DFT (PBEsol) gives Cs2HfBr5I (I4mm, tetragonal) (-2% uniaxial strain along [110]) a volume of 36 A^3/atom.
MACE-MPA-0+D3(BJ) (machine-learned potential) gives InGa5NP4As (R3, rhombohedral) a volume of 20 A^3/atom.
DFT (r2SCAN) predicts that beta-BeO (+2.4% biaxial strain in the (100) plane) has a volume of 7 A^3/atom. As measured, unstrained BeO (P42/mnm) has a volume of 6.97 Å³/atom (diffraction).
DFT (PBEsol) predicts that Pd (Fm-3m) (+1.2% uniaxial strain along [110]) has a volume of 15 A^3/atom. In experiments on unstrained Pd (Fm-3m), the volume is 14.75 Å³/atom (diffraction).
DFT (LDA) predicts that FrNa2AsSe4 (I-42m, tetragonal) has a volume of 30 A^3/atom.
DFT (PBEsol) predicts that chalcopyrite CuAlSe2 (I-42d, tetragonal) (+1.5% uniaxial strain along [110]) has a volume of 21 A^3/atom. Experiment gives unstrained CuAlSe2 (I-42d) a volume of 21.54 Å³/atom (diffraction).
HISS+SOC predicts that Ga4AlN4As (I-4m2) has a volume of 13 A^3/atom.
DFT (PBEsol) predicts that Tl2PtIBr5 (I4mm, tetragonal) has a volume of 30 A^3/atom.
vdW-DF2 predicts that ScIn3O6 (Pmn21) has a volume of 13 A^3/atom.
MACE-MPA-0 (machine-learned potential) predicts that SrMgO2 (P3_121, trigonal) has a volume of 16 A^3/atom.
hybrid DFT (HSE06) gives La3YIn4O12 (Pm, monoclinic) a volume of 14 A^3/atom.
hybrid DFT (HSE06) gives Cs2Cd2SnTe4 (C2/m, monoclinic) a volume of 39 A^3/atom.
DFT (r2SCAN) predicts that AuIrS2 (R-3m, rhombohedral) (-1% uniaxial strain along [0001]) has a volume of 19 A^3/atom.
PET-OMat-S (machine-learned potential) predicts that Hf3Ni2Ga (P4/mmm, tetragonal) has a volume of 17 A^3/atom.
DFT (r2SCAN) gives CuV2O6 (P-1, triclinic) (-0.5% uniaxial strain along [001]) a volume of 12 A^3/atom.
vdW-DF3-opt2 gives YSc4InN6 (Pmmm, orthorhombic) a volume of 12 A^3/atom.